Ge$_4$Te$_3$Se (Pm$\bar{3}$m) was studied in DFT (PBEsol), where its Voigt–Reuss–Hill shear modulus equals 46.23 GPa, its aggregate Young's modulus Y (VRH) equals 109.1 GPa, its elastic stiffness c11 equals 175.5 GPa, its elastic stiffness c12 equals -2.51 GPa, its elastic stiffness c44 equals 28.87 GPa and its ν (Hill average) equals 0.180.

TaTi$_2$S$_2$Se$_4$ (Cm) (ε$_{biax}$ = -0.5% in the (001) plane) was studied in HSE06+D3(BJ), where its mean density of states in a window of roughly ±0.2 eV centred on E$_F$ equals 0.333 states/eV per atom.

La$_2$Y$_3$PdPt intermetallic (P$\bar{1}$) was studied in DFT (r2SCAN), where its volume per atom equals 28.5 Å³ per atom.

SRO327 (I4/mmm) (ε$_{biax}$ = -2.4% in the (001) plane) was studied in DFT (r2SCAN), where its volume per atom equals 12.8 Å³ per atom. Experiment gives unstrained Sr3Ru2O7 (I4/mmm) a volume of 12.96 Å³/atom (diffraction).

ScSbTe$_3$ (Cmc2$_1$) was studied in GW (G₀W₀@HSE06), where its calculated bandgap equals 1.30 eV.

Within hybrid DFT (HSE06), the manganese platinum phosphide MnPtP (P4/nmm) (remark: doubtful: it includes the strain energy of another functional's geometry) is found to have an E$_{form}$ of -0.24 eV/atom.

CoSeS (Pmn2$_1$) (treated as non-magnetic) was studied in optB86b-vdW, where its mean density of states in a window of roughly ±0.4 eV centred on E$_F$ equals 0.747 states/eV per atom.

Within optB88-vdW, InAlSe2 (R-3m) is found to have a volume per atom of 24.8 Å³ per atom.

Nb2Mn3Pt (P63/mmc) was studied in DFT (PBEsol), where its elastic stiffness c33 equals 413.0 GPa, its elastic stiffness c44 equals 104.3 GPa, its ν (Hill average) equals 0.315, its longitudinal wave velocity of the polycrystalline aggregate equals 6.139 km s⁻¹, its polycrystalline shear wave velocity equals 3.191 km s⁻¹ and its elastic-constant Debye temperature T$_D$ equals 446.6 K.

Within DFT-LDA, chloranil (C$_6$Cl$_4$O$_2$) (remark: doubtful) is found to have an average electron effective mass of 3.75 m_0.

C18H8N4O2 (P21/c) (at 4 GPa) was studied in rev-vdW-DF2, where its calculated bandgap equals 0.99 eV.

the cadmium chromium vanadium oxide CdCr$_2$VO$_6$ (R3) (uniaxial strain ε = +2% along [11$\bar{2}$0]) was studied in PBEsol+DMFT, where its largest long-lived d-shell local moment in the paramagnetic state equals 2.911 μ_B and its maximum instantaneous local moment of a d shell equals 3.057 μ_B.

the tantalum molybdenum nitride TaMoN$_2$ (Pmm2) (Pmm2 ordered phase, 33% dissimilar pairs) was studied in BEEF-vdW, where its mean density of states in a window of roughly ±0.4 eV centred on E$_F$ equals 0.410 states/eV per atom.

Ga$_4$BAs$_4$Sb (R3m) was studied in BLYP, where its calculated bandgap equals 0.00 eV.

Within DFT (r2SCAN), the titanium manganese telluride TiMnTe$_8$ (P422) is found to have a mean density of states in a window of roughly ±0.2 eV centred on E$_F$ of 0.425 states/eV per atom and a maximum local spin moment of 4.249 μ_B.

Within DFT (r2SCAN), Ag$_7$Cu intermetallic (P4/mmm) is found to have a unit cell dimension a of 2.913 angstrom, a c lattice constant of 15.63 angstrom, a ρ of 10.25 g/cm³, an average nearest-neighbor distance of 2.812 angstrom, a shortest Cu nearest-neighbour distance of 2.675 angstrom and a distance from copper to the furthest atom in its first coordination sphere of 2.913 angstrom.